With rSCAN, we obtain for ScN (Fm-3m) (+2% uniaxial strain along [111]) a calculated band gap of 0.2 eV. In the lab, unstrained ScN (Fm-3m) shows a band gap of 0.9 eV.
Calculations on rutile O₂Ti with DFT (PBEsol) (remark: doubtful) yield a CBM effective mass of 0.82 m_0. Measurements on O2Ti (anatase, I41/amd) find an electron mass of 1 m_e (single crystal).
Calculations on zincblende InP (F4̄3m) with hybrid DFT (HSE06) yield a calculated lowest direct band-gap energy E_dir of 1.216 eV. Measurements on it find a band gap of 1.35 eV (300 K).
With SevenNet-l3i5 (machine-learned potential), we obtain for ordered Cd₀.₃₇₅Zn₀.₆₂₅S (P3m1) (+2% strain applied along the [11̄00] axis) a volume per atom of 23 Å3/atom.
With MACE-MPA-0 (machine-learned potential), we obtain for Tl2SiBrI5 (I4mm) (on the lattice of Cs2SiBrI5) (remark: without LO-TO splitting) an ω_max(Γ) of 292 cm⁻¹.
Calculations on BNi₆Sn₂ (P6̄2m) with MACE-MPA-0 (machine-learned potential) yield a K0 of 145 GPa.
With DFT (PBEsol), we obtain for AgLi3H8N4 (I-4) (+3% biaxial strain in the (001) plane) a calculated lowest direct band-gap energy E_dir of 2.047 eV.
With WC, we obtain for a sheet of NiO (+2.4% uniaxial strain in its plane, at right angles to a shortest lattice vector) a total magnetic moment per atom of 0.5 μB per atom.
Calculations on AsNb₆P₅ (C2) (+3% strain along [100], no Poisson relaxation) with hybrid DFT (HSE06) yield a calculated band gap of 0.0 eV.
With optB86b-vdW, we obtain for a sheet of Mo2SeTe3 (remark: doubtful) a work function Φ of 4.6 eV.
With DFT (PBEsol), we obtain for CoTi (P4/nmm) an electronic density of states near the Fermi level (within about 0.2 eV) of 1.172 states/eV per atom and an average band velocity magnitude at EF of 2.636 10⁵ m/s.
With DFT (r2SCAN), we obtain for Ti₃W (R3̄m) a volume per atom of 16 Å3/atom.
Calculations on CrO₄V (I4₁md) with DFT (PBE) yield a volume per atom of 10 Å3/atom. In the lab, CrO4V (Cmcm) shows a volume of 11.38 Å³/atom (diffraction).
Calculations on O₂Si (Imma) (+0.8% (100) biaxial strain) with non-SCC DFTB (tight binding) yield a lowest ω_opt(Γ) (< 0 if imaginary) of -65.82 cm⁻¹.
With DFT (PBE), we obtain for ordered Hf₀.₅Zr₀.₅ (P6̄m2) (remark: without LO-TO splitting) an ω_max(Γ) of 125 cm⁻¹.
With DFT (PBEsol), we obtain for a 2D form of GeSc₂Te₄ an average nearest-neighbor distance of 2.867 angstrom, a thickness excluding van der Waals radii of 10.29 angstrom, a lattice parameter along the a axis of 4.109 angstrom and a mean Sc-site bond distance (CN = 6) of 2.927 angstrom.